formula & symmetry & system & experiment & functional & remark & result \\
\hline
trigonal Bi$_6$Te$_5$Se & P3m1, #156 & +1% uniaxial deformation along [1$\bar{1}$00] & - & DFT (LDA) & - & atomic volume 32.4 Å^3/atom \\
rhombohedral Pb$_2$TeS & R$\bar{3}$m, #166 & -1% uniaxial deformation along [11$\bar{2}$0] & - & DFT-PBEsol & - & energy relative to the unstrained structure 0.539 meV/atom; applied uniaxial stress (σ > 0 for tension) -0.551 GPa \\
trigonal Sn$_2$CuPt & P$\bar{3}$m1, #164 & +2% (0001) biaxial strain & - & PET-OMat-S (machine-learned potential) & - & energy relative to the unstrained structure 7.119 meV/atom; mean in-plane stress σ$_∥$ (positive = tensile) 2.837 GPa \\
trigonal GePbC & P3m1, #156 & - & - & MACE-MPA-0 (machine-learned potential) & - & atomic volume 19.8 Å^3/atom \\
cubic AgI & F$\bar{4}$3m, #216 & - & electronic permittivity 4.72 (zinc blende) & DFT-PBE & - & average electronic part of the relative permittivity 5.087 \\
hexagonal MoTaN$_2$ & P$\bar{6}$m2, #187 & - & - & SCAN & - & atomic volume 10.4 Å^3/atom \\
trigonal NbMnP$_2$ & P$\bar{3}$m1, #164 & - & - & DFT-PBE & - & net magnetic moment μ 0.49 μB per atom \\
rhombohedral WNbAgO$_6$ & R3, #146 & - & - & SevenNet-0 (machine-learned potential) & - & lowest optical-branch frequency at the BZ center (negative for an imaginary mode) 30.67 cm^-1 \\
PdAu2In3 & Cmmm & - & - & DFT (r2SCAN) & - & atomic volume 21.8 Å^3/atom \\
orthorhombic Zn$_2$PdPt & Pmmm, #47 & +1% (001) biaxial strain & - & PET-OMAD-S (machine-learned potential) & - & atomic volume 14.0 Å^3/atom \\
hexagonal Fe$_2$Se$_3$O$_9$ & P6$_3$/m, #176 & +3% uniaxial deformation along [0001] & - & DFT (r2SCAN) & not the ground state & electron band mass 1.92 m_e \\
calcite-type MgCO$_3$ & - & +3% (0001) biaxial strain & - & HSE06@PBE & - & theoretical E$_g$^dir 7.585 eV \\
rocksalt SrTe & - & +1% uniaxial deformation along [111] & unstrained SrTe (Fm-3m): smallest direct gap 3.6 eV (optical spectroscopy) & GW (G0W0 from PBE) & - & theoretical VBM–CBM gap 2.89 eV \\
hexagonal TiC & P6$_3$mc, #186 & - & TiC (Fm-3m): volume 10.13 Å³/atom (diffraction) & DFT-PBEsol & - & atomic volume 11.5 Å^3/atom \\
B3 AlAs & - & -1.2% uniaxial deformation along [001] & unstrained AlAs (F-43m): band gap 2.23 eV & GW (G0W0 from PBE) & - & theoretical VBM–CBM gap 1.94 eV \\
monoclinic Co$_3$LaSr$_2$O$_7$ & P2, #3 & - & - & PBE+U & - & net magnetic moment μ 0.61 μB per atom \\